DFT results

formula & symmetry & case & functional & remark & result & experiment \\
\hline
Ti4ZrSe10 & P-3m1 & - & LDA & doubtful: it includes the strain energy of another functional's geometry & formation energy from the elements -1.16 eV per atom & - \\
VNbCr$_2$O$_8$ & Pmmm, #47 & - & BLYP & - & magnetic moment 0.50 μB per atom & - \\
Ag$_3$Ni$_4$ & I4/mmm, #139 & - & EAM (force field) & - & volume 14.0 A^3/atom & - \\
wurtzite indium phosphide & P6$_3$mc, #186 & sheared by +0.75% between the [0001] and [1$\bar{1}$00] axes & HSE06 & - & conduction-band effective mass 0.09 m0 & InP (P63mc): electron mass = 0.078 m_e (nanostructure, along c, magneto-photoluminescence up to 29 T) \\
NaCl-type magnesium telluride & - & uniaxial [001] strain of +0.5% & mBEEF & - & threshold energy for strong absorption (10 per micrometer) 2.972 eV; reflectance R at λ = 589 nm 25.96 %; index of refraction at 589 nm 3.078; extinction coefficient at 589 nm 0.000; index of refraction at 193 nm 1.731; extinction coefficient at 193 nm 2.773 & - \\
Al$_5$RhTa & P4/mmm, #123 & - & SOGGA & - & mean density of states in a window of roughly ±0.2 eV centred on E$_F$ 0.460 states/eV per atom; isotropic shear modulus μ (Hill approximation) 69.89 GPa; Hill-averaged Young's modulus 179.6 GPa; C$_{11}$ 232.6 GPa; C$_{12}$ 72.53 GPa; C$_{13}$ 98.81 GPa & - \\
Fe6AlGe2 & P-62m & - & MACE-MPA-0 (machine-learned potential) & without LO-TO splitting & top zone-centre optical mode 355 cm⁻¹ & - \\
AlNaS$_2$ & R$\bar{3}$m, #166 & - & r²SCAN & - & theoretical minimum direct band gap 1.600 eV & - \\
YCuS$_2$ & P$\bar{4}$m2, #115 & - & vdW-DF2 & - & hole effective mass (harmonic mean over directions) 1.585 m0 & - \\
Pd$_2$La & Fd$\bar{3}$m, #227 & - & r²SCAN & doubtful: two programs disagree under PBEsol & volume 20.0 A^3/atom & - \\
Sn$_2$SrRb$_2$Te$_4$ & C2/m, #12 & - & MACE-MPA-0 (machine-learned potential) & - & formation energy from the elements -0.91 eV per atom & - \\
MoNbTe$_4$ & P$\bar{3}$m1, #164 & (0001) plane strained biaxially by +2% & r2SCAN+rVV10 & doubtful: two programs disagree under rev-vdW-DF2 & E$_{strain}$ 8.493 meV per atom & - \\
lanthanum arsenate & I4$_1$/amd, #141 & in the unit cell of LaVO$_4$ & r²SCAN & - & C$_{33}$ 273.1 GPa; C$_{44}$ 40.30 GPa; Voigt-Reuss-Hill Poisson ratio ν$_{VRH}$ 0.346; aggregate compressional wave velocity V$_P$ 5.603 km s⁻¹; aggregate shear-wave velocity V$_S$ 2.716 km s⁻¹; Debye temperature Θ$_D$ from the average sound velocity 366.9 K & - \\
Pd$_6$ZrLa & P4/mmm, #123 & uniaxial [100] strain of +1.5% & r2SCAN-L & - & mean density of states in a window of roughly ±0.2 eV centred on E$_F$ 0.196 states/eV per atom; E$_{strain}$ 1.720 meV per atom; axial stress under uniaxial loading (tensile positive) 2.200 GPa & - \\
Mo$_2$Sr$_2$CP$_2$ & C2/m, #12 & (100) plane strained biaxially by -1% & r²SCAN & - & mean density of states in a window of roughly ±0.2 eV centred on E$_F$ 0.625 states/eV per atom; E$_{strain}$ 1.654 meV per atom; mean biaxial stress (tension positive) -1.261 GPa & - \\
SnCo$_7$ & Fm$\bar{3}$m, #225 & uniaxial [110] strain of +2.4% & LDA & - & E$_{strain}$ 4.284 meV per atom; axial stress under uniaxial loading (tensile positive) 5.149 GPa & - \\
Ga5Al3N4Sb4 & R3m & - & PBEsol & - & volume 17.4 A^3/atom & - \\
ZnLiBN$_2$ & I$\bar{4}$m2, #119 & - & PBEsol & - & static dielectric constant κ 6.8 & - \\
Ni$_5$Co$_4$Fe$_3$ & Pmm2, #25 & - & PBEsol & - & maximum distance from Fe to its first-shell neighbors 2.483 angstrom & - \\
Ca6Cr2O & Fm-3m & - & HSE06 & not the ground state & formation energy from the elements -0.47 eV per atom & - \\
Ru$_3$TiBa$_4$O$_{12}$ & R$\bar{3}$m, #166 & - & MACE-MPA-0 (machine-learned potential) & without LO-TO splitting & top zone-centre optical mode 684 cm⁻¹ & - \\
lithium disulfide & P6$_3$/mmc, #194 & (0001) plane strained biaxially by +1.5% & vdW-DF3-opt1 & - & hole effective mass (harmonic mean over directions) 0.884 m0 & - \\
chalcopyrite ZnSnP2 & I-42d & +3% biaxial strain in the (110) plane & PBE0 & - & theoretical minimum direct band gap 1.818 eV & ZnSnP2 (chalcopyrite, I-42d): band gap = 1.45 eV (300 K, direct, undoped) \\
NbVZrSb & I4/mmm, #139 & - & PBEsol & - & lowest ω$_{opt}$(Γ) (< 0 if imaginary) 83.61 cm⁻¹ & - \\